At the DFT-PBEsol level, a (11-20) slab of δ-Ni2Al3 [P-3m1] (4.0 Å thick film) shows a N(E) within ~0.2 eV of EF of 0.718 states/eV per atom.
At the DFT-HSE06 level, a Pb(Li) center (6-fold site) in CoMgLi2F6 [R3] (site fraction 1/8) (remark: doubtful: it includes the strain energy of another functional's geometry) shows a substitutional energy of 5.96 eV.
According to DFT-r2SCAN, PdMg11Ca [C2/m] has a formation energy from the elements of -0.14 eV per atom.
At the DFT (LDA) level, a (100) slab of CuBaSeF [P4/nmm] (6.2 Å thick film) (remark: doubtful: it includes the strain energy of another functional's geometry) shows a surface formation energy of 0.73 J m⁻².
At the PET-OMat-S (machine-learned potential) level, a neutral Sc vacancy in ScTaFe4 [F-43m] (24-atom cell, from the pure elements) shows a formation energy of 3.16 eV.
At the DFT-r2SCAN level, a Ge(Ga) center in GaNi5Ir2 [Fmmm] (site fraction 1/4) shows a substitutional energy of 0.35 eV.
According to DFT (LDA), an ultrathin sheet of SbBO3 [P-1] (1L nanosheet) has an electron effective mass of 1.19 mₑ.
According to DFT-r2SCAN, Ca2SrN2 [P-3m1] has a hole effective mass (harmonic mean over directions) of 1.476 mₑ.
According to rVV10, an ultrathin sheet of PtSnS3Se [Cm] (2L) has a cleaving energy of 0.43 J m⁻².
According to HISS, P substituting for Ge (site 3 of 5) in Ge5Si2C [Pm] (1 in 20) has a N(E) within ~0.4 eV of EF of 0.053 states/eV per atom.
According to RS-DDH, TiZrBa2O6 [P4mm] has a calculated largest Eg near the Fermi energy of 4.347 eV and a calculated energy separation between the highest filled and lowest empty states of 4.347 eV. When TiZrBa2O6 (alloy, Pm-3m) is measured, the band gap is 3.3 eV (diffuse reflectance).
At the DFT-HSE06 level, WNb2CN2 [P-6m2] (remark: doubtful: it includes the strain energy of another functional's geometry) shows a formation energy from the elements of -0.69 eV per atom.
At the DFT-HSE06 level, an ultrathin sheet of SrGe2I6 [C2/m] (1L nanosheet) shows a calculated minimum direct energy gap of 3.249 eV.
At the DFT-HSE06 level, a v(Se)⁰ center (site 2 of 4) in ZnCd2SSe2 [P3m1] (supercell size: 36 atoms, reference: pure elements) (remark: doubtful: it includes the strain energy of another functional's geometry) shows a formation energy of 2.72 eV.
At the DFT-r2SCAN level, a Bi(S) center (site 1 of 4) in HgCdSSe [Cm] (site fraction 1/8) shows a cell parameter a of 28.39 Å, a unit-cell parameter b of 4.324 Å, a c-axis lattice parameter of 7.345 Å, a mean dopant-site bond length (CN = 4) of 2.815 Å and a volume change per atom of 2.490 %.
At the DFT-PBEsol level, a (100) slab of Zn4CdS2Se3 [Imm2] (3.9 Å thick film) shows an ionization potential (IP) of 5.79 eV.
According to DFT-PBEsol, the (111) surface of L12 Fe3Ni [Pm-3m] (6.0 Å film) has a surface formation energy of 2.56 J m⁻².
At the PET-OMAD-S (machine-learned potential) level, an Au(Zn) center in Zn2Ba2AsSbF2 [P4mm] (site fraction 1/8) shows a substitutional energy of 0.50 eV.
At the HISS level, a Zn(Zr)⁰ center in Zn2Rh3Zr [P-3m1] (36-atom supercell) shows a N(E) within ~0.4 eV of EF of 0.284 states/eV per atom.
At the DFT-r2SCAN level, an Au(Ag) center in SnAgY2 [P4/mmm] (site fraction 1/8) shows a cell parameter a of 5.106 Å, a c-axis lattice parameter of 3.882 Å, a mean dopant-site bond length (CN = 14) of 3.425 Å and a volume change per atom of 0.029 %.
According to DFT-HSE06, a (100) slab of RhFeBaP2 [I-4m2] (5.8 Å thick film) has a total magnetic moment per atom of 0.47 Bohr magnetons per atom.
At the DFT-HSE06 level, a (100) slab of Au2YbSi2 [I4/mmm] (4.3 Å thick film) shows a calculated band-gap energy of 0.00 eV.
At the HISS level, a (110)-oriented slab of GaNi3Mn (thickness ≈ 8 Å, indices referred to the ordered cell, Pd substituted for the outermost Ni) shows a calculated band-gap energy of 0.00 eV.
At the DFT-r2SCAN level, a (010) slab of ordered PbS0.5Se0.5 [Fmmm] (15.0 Å thick film) shows an E_vac − E_CBM of 3.49 eV.